First-principles data

formula & space group & case & method & remark & result & measured \\
\hline
FeNb2Te3S3 & Cm & - & HSE06 & - & calculated band-gap energy 0.00 eV & - \\
BaTiO3 & P21/m & (001) surface, 6.3 Å film & HSE06 & - & calculated band-gap energy 5.14 eV & bulk BaTiO3 (P4mm): band gap 3.2 eV \\
CoCdOS & P4/nmm, no. 129 & (100) face, 11.2 Å thick film & PBEsol & - & work function 4.66 eV & - \\
Hf$_2$Be$_{17}$ & R$\bar{3}$m, no. 166 & - & HSE12s+SOC & - & near-Fermi-level density of states (DOS, window half-width ≈ 0.4 eV) 0.136 states/eV per atom & - \\
PtTaZrGe$_2$ & Cm, no. 8 & - & vdW-DF3-opt2 & - & E$_f$ -0.56 eV/atom & - \\
Al$_4$TaSc & F$\bar{4}$3m, no. 216 & - & r2SCAN & - & a-axis lattice constant 7.350 Å & - \\
Cu$_9$Pd$_2$Pt & P4/mmm, no. 123 & neutral missing Pd atom (v$_\text{Pd}$), 48-atom host supercell & r²SCAN+SOC & - & near-Fermi-level density of states (DOS, window half-width ≈ 0.4 eV) 0.377 states/eV per atom & - \\
SnNi$_3$Se$_4$ & Amm2, no. 38 & - & PBEsol & doubtful: it relaxed to a cell whose proportions differ from the given one's by over 8% & near-Fermi-level density of states (DOS, window half-width ≈ 0.4 eV) 0.813 states/eV per atom & - \\
CaSc2Pt3 & P4/mmm & (101) surface, 12.4 Å film & HISS & - & work function 3.47 eV & - \\
CoCr2Se4 & C2/m & - & PBEsol & - & near-Fermi-level density of states (DOS, window half-width ≈ 0.2 eV) 0.491 states/eV per atom; spin polarisation of the electronic states near the Fermi level 33.57 %; maximum site-projected spin moment 2.818 μB & - \\
TiS3 & - & sheet & WC & - & ionization energy 5.31 eV & - \\
CaRa$_2$SeO$_6$ & Fm$\bar{3}$m, no. 225 & (110) face, 11.7 Å thick film & HSE06 & - & EA 2.75 eV & - \\
Al$_2$Ru$_3$Ti & Cmmm, no. 65 & (010) face, 19.0 Å thick film & PBEsol & - & near-Fermi-level density of states (DOS, window half-width ≈ 0.2 eV) 0.748 states/eV per atom & - \\
GaV$_2$C MAX phase & - & (10$\bar{1}$0) face, 12.6 Å thick film & r²SCAN+SOC & - & near-Fermi-level density of states (DOS, window half-width ≈ 0.2 eV) 0.704 states/eV per atom & - \\
CuAu$_2$Ta & - & slab cut parallel to the (110) plane, about 8 Å thick, with silver in place of the outermost gold & TM & - & work function 4.31 eV & - \\
infinite-layer SrCuO2 & P4/mmm & - & PBEsol & - & bulk modulus 123 GPa & - \\
AgPdLa$_2$Ge$_2$ & P$\bar{6}$m2, no. 187 & (11$\bar{2}$0) face, 8.8 Å thick film & HISS & doubtful: it includes the strain energy of another functional's geometry & γ$_{surf}$ 1.23 J/m² & - \\
delafossite CuGaO2 & R-3m & (10-10) surface, 6.9 Å film & PBEsol & - & γ$_{surf}$ 1.78 J/m² & - \\
AgDySi & P$\bar{6}$2m, no. 189 & - & v2-sregTM & - & calculated band-gap energy 0.00 eV & - \\
SnCs$_2$Cl$_4$Br$_2$ & I4/mmm, no. 139 & (100) face, 15.0 Å thick film & PBEsol & - & calculated min. direct gap 2.111 eV & - \\
Cu$_8$Pd & I4/mmm, no. 139 & (100) face, 3.8 Å thick film & r2SCAN & - & near-Fermi-level density of states (DOS, window half-width ≈ 0.2 eV) 0.326 states/eV per atom & - \\
AuMgBa & P$\bar{6}$m2, no. 187 & neutral Au on the Mg site (Au$_\text{Mg}$), 24-atom host supercell, chemical potentials taken from the elemental phases & MS0 & doubtful: it includes the strain energy of another functional's geometry & formation energy E$_f$ -0.84 eV & - \\
Cd$_2$Dy & P6/mmm, no. 191 & (11$\bar{2}$0) face, 7.4 Å thick film & PBEsol & - & γ$_{surf}$ 1.09 J/m² & - \\
HgCd$_3$MgTe$_5$ & Cm, no. 8 & - & r2SCAN & - & a-axis lattice constant 24.02 Å; cell length b 4.637 Å; lattice parameter c 6.531 Å; mass per unit volume 5.694 g/cm3; average nearest-neighbor distance ⟨d$_{NN}$⟩ 2.822 Å; conventional-cell β 105.8 ° & - \\
Al$_4$NiPtRh$_2$ & R$\bar{3}$m, no. 166 & neutral Pt on the Al site (Pt$_\text{Al}$) (next to 6 Al, 1 Ni, 3 Pt and 4 Rh), 32-atom host supercell & PBEsol & - & near-Fermi-level density of states (DOS, window half-width ≈ 0.4 eV) 0.495 states/eV per atom & - \\
AuBa$_3$ & Cmcm, no. 63 & (110) face, 8.4 Å thick film & HSE06 & - & work function 2.31 eV & - \\
In$_8$P$_5$As$_3$ & Cm, no. 8 & Pb substitutional on In (Pb$_\text{In}$) (site 5 of 6), 1-in-16 replacement & PBEsol+D3(BJ) & doubtful: it includes the strain energy of another functional's geometry & substitution energy 1.36 eV & - \\
Pt$_2$Rh$_3$RuIr & Cm, no. 8 & - & LDA & - & near-Fermi-level density of states (DOS, window half-width ≈ 0.4 eV) 1.292 states/eV per atom & - \\
Mg4RhCu3 & P4/mmm & neutral Mg-on-Cu antisite (site 1 of 3), 32-atom cell & HSE06 & - & near-Fermi-level density of states (DOS, window half-width ≈ 0.4 eV) 0.325 states/eV per atom & - \\
Zr$_2$Mn$_2$CGe$_2$ & I4/mmm, no. 139 & (100) face, 5.7 Å thick film & r2SCAN & - & γ$_{surf}$ 1.86 J/m² & - \\
stannite Cu2HgGeS4 & I-42m & O substituting for S, 1 in 16 & PBEsol & - & substitution energy -0.60 eV & - \\
Ga$_4$In$_2$BP$_7$ & Cm, no. 8 & - & HSE06 & - & calculated widest band gap in the vicinity of the Fermi level 1.468 eV; calculated E$_{gap}$ (HOMO-LUMO) 1.468 eV & - \\